When CsCl-type rhodium aluminide is calculated with DFT-PBEsol, the highest zone-centre vibration of the computed cell is 341.7 cm⁻¹, the Poisson's ratio (Hill average) is 0.284, the longitudinal speed of sound in a polycrystal is 6.585 km/s, the transverse speed of sound in a polycrystal is 3.617 km/s and the elastic Debye temperature is 508.9 K. We ran GW (G0W0 from PBE) on B1 magnesium selenide and found that its calculated smallest direct gap is 3.711 eV. As measured, MgSe (zinc blende, F-43m) has a band gap of 4.05 eV (300 K). When ZnSiN2 (R3m) (-3% biaxial strain in the (0001) plane) is calculated with SevenNet-l3i5+D3(BJ) (machine-learned potential), the energy relative to the unstrained cell is 24.63 meV/atom and the mean in-plane stress, positive in tension is -12.86 GPa. When antifluorite potassium sulphide (at 6 gigapascals) is calculated with r²SCAN+D3(BJ), the volume is 27.3 Å³/atom. Measurements on K2S (Fm-3m) at ambient pressure find a volume of 33.65 Å³/atom (diffraction). When trigonal Al3 Pt2 (P3̄m1) (-1.5% (0001) biaxial strain) is calculated with DFT-PBEsol, the strain normal to the (0001) plane is 1.241 %. When tetragonal Al1 Ta1 (P4/mmm) is calculated with DFT-PBEsol, the formation energy is -0.22 eV/atom. When Al1 Ta1 (phase not stated) is measured, the formation enthalpy is -19.2 kcal/mol (298 K). We ran DFT-PBEsol on alpha-Sn (Fd-3m) (+4.5% biaxial strain in the (001) plane) and found that its volume is 36.1 Å³/atom. Measurements on unstrained Sn (Fd-3m) find a volume of 34.19 Å³/atom (diffraction). When L12 TaIr₃ (Pm3̄m) is calculated with vdW-DF2, the density of states within about 0.2 eV of the Fermi level is 0.355 states/eV per atom and the mean Fermi velocity is 6.375 10⁵ m/s.